Calculated properties

Calculations on GaN (biaxially strained by +0.5% in the (0001) plane) with GGA-PBEsol yield a lattice strain Δd/d<sub>0</sub> of the (0001) planes of -0.239 %. With GGA-PBE, we obtain for a sheet of TaMoTe<sub>4</sub> (+1% in-plane biaxial strain) a calculated E<sub>gap</sub> of 0.0 eV. Calculations on cubic BaSnO3 in Pm-3m (+1% uniaxial strain along [001], other dimensions held) with GLLB-SC (remark: doubtful) yield a hole effective mass (harmonic mean over directions) of 1.195 m_e. Calculations on MoReS<sub>4</sub> in P-6m2 with PBE+D3(BJ) yield a volume of 17 Å³ per atom. Calculations on MgLa<sub>2</sub>WO<sub>6</sub> in R-3 (biaxially strained by +1.2% in the (11-20) plane) with GGA-PBE yield a density of states N(E) averaged over approximately E<sub>F</sub> ± 0.2 eV of 0.503 states/eV per atom, a total energy per atom referenced to zero strain of 2.644 meV/atom and a mean in-plane stress σ<sub>∥</sub> (positive = tensile) of 2.689 GPa. With r²SCAN, we obtain for Ta<sub>2</sub>O<sub>5</sub> in I4/mmm a ΔH<sub>f</sub> of -2.9 eV per atom. In experiments on Ta2O5 (phase not stated), the formation enthalpy is -489 kcal/mol, or -3.029 eV/atom (298 K). Calculations on HfRuSi in F-43m (on the lattice of VRuSi) with GGA-PBE yield a density of states N(E) averaged over approximately E<sub>F</sub> ± 0.2 eV of 1.177 states/eV per atom and an average Fermi velocity of 3.302 10⁵ m/s. Calculations on KAlGeO<sub>4</sub> in P31c (lattice parameters set to KAlSiO<sub>4</sub> values) with GGA-PBEsol yield a calculated E<sub>g</sub> (direct) of 3.886 eV. Calculations on ordered Ta<sub>0.25</sub>Nb<sub>0.75</sub>Se<sub>2</sub> in P2/m with r²SCAN yield a volume of 22 Å³ per atom. Calculations on In3Al3N5P in P3m1 with HSEsol yield a calculated E<sub>gap</sub> of 0.0 eV. Calculations on a sheet of WSeTe (+0.5% in-plane biaxial strain) with r2SCAN+rVV10 (remark: doubtful) yield a conduction band minimum below the vacuum level of 4.0 eV. With r2SCAN+D3(BJ), we obtain for BaSi<sub>2</sub> in P6/mmm a volume of 25 Å³ per atom. In experiments on it, the volume is 26.87 Å³/atom (diffraction). Calculations on In<sub>2</sub>AlN<sub>3</sub> in Imm2 (under uniaxial strain of -2.4% in the [001] direction) with GGA-PBEsol yield a length of lattice vector a of 3.391 Å, a unit-cell parameter b of 10.25 Å, a unit cell dimension c of 4.672 Å, a ρ<sub>calc</sub> of 6.106 g/cm³, an average distance from each atom to its closest neighbor of 1.979 Å and a shortest Al nearest-neighbour distance of 1.884 Å. With PBE+D3(BJ), we obtain for AlB4P5 in Fmm2 (remark: doubtful: the gap is so narrow that the bands may be inverted) a m<sub>e</sub>* of 0.46 m_e. Calculations on ordered AlP<sub>0.25</sub>As<sub>0.75</sub> in Pmm2 (biaxially strained by +3% in the (001) plane) with GGA-PBEsol yield a m<sub>e</sub>* of 0.35 m_e. With GGA-PBEsol, we obtain for NiMoP<sub>2</sub> in P6<sub>3</sub>/mmc (under uniaxial strain of -1.2% in the [0001] direction) a density of states N(E) averaged over approximately E<sub>F</sub> ± 0.2 eV of 0.303 states/eV per atom, a total energy per atom referenced to zero strain of 1.794 meV/atom and a uniaxial tensile stress (negative in compression) of -3.802 GPa.